DFT results

## Li$_{3}$TaNb$_{2}$Co$_{3}$Al$_{3}$ (#44), Imm2 order with 33% unlike pairs
r²SCAN results
lattice constant a: 4.211 Å
lattice constant b: 12.95 Å
lattice constant c: 5.905 Å
density: 6.654 g/cm³
mean distance to the nearest neighbour: 2.502 Å

## Fe$_{2}$PtMn$_{3}$Ni$_{2}$ (#160)
r²SCAN results
net magnetic moment: 2.36 μB/atom

## hexagonal NaPuCO₅ (P6₃/mmc)
r²SCAN results
shear modulus (Hill average): 25.94 GPa
Young's modulus (Hill average): 66.12 GPa
elastic constant C11: 147.1 GPa
elastic constant C12: 62.74 GPa
elastic constant C13: 9.08 GPa
elastic constant C33: 56.65 GPa

## InAlB$_{2}$N$_{4}$ (#121)
r²SCAN results
elastic Debye temperature: 854.9 K

## Ag$_{3}$VSe$_{4}$ (#111)
PBE0 results
calculated band gap: 1.62 eV

## WSi2 (Pnma), -1.6% biaxial strain in the (001) plane
r²SCAN results
longest distance from Si to its first shell of neighbours: 2.913 Å
strain normal to the (001) plane: 0.690 %

## SrB$_{2}$S$_{4}$ (#148), +2% biaxial strain in the (0001) plane
HSE results
lattice constant a: 8.838 Å
lattice constant c: 21.88 Å
density: 2.398 g/cm³
mean distance to the nearest neighbour: 1.990 Å
shortest distance from B to its first shell of neighbours: 1.793 Å
longest distance from B to its first shell of neighbours: 1.813 Å
experiment: unstrained SrB2S4 (R-3): a = 8.605, c = 21.542 Å (diffraction)

## cubic Sr₂CoWO₆ (No. 225)
HSEsol results
largest spin moment on one atom: 2.722 μB
experiment: Sr2CoWO6 (P21/c): ordered moment = 2.35 μB (powder, for Co, 4 K, neutron diffraction)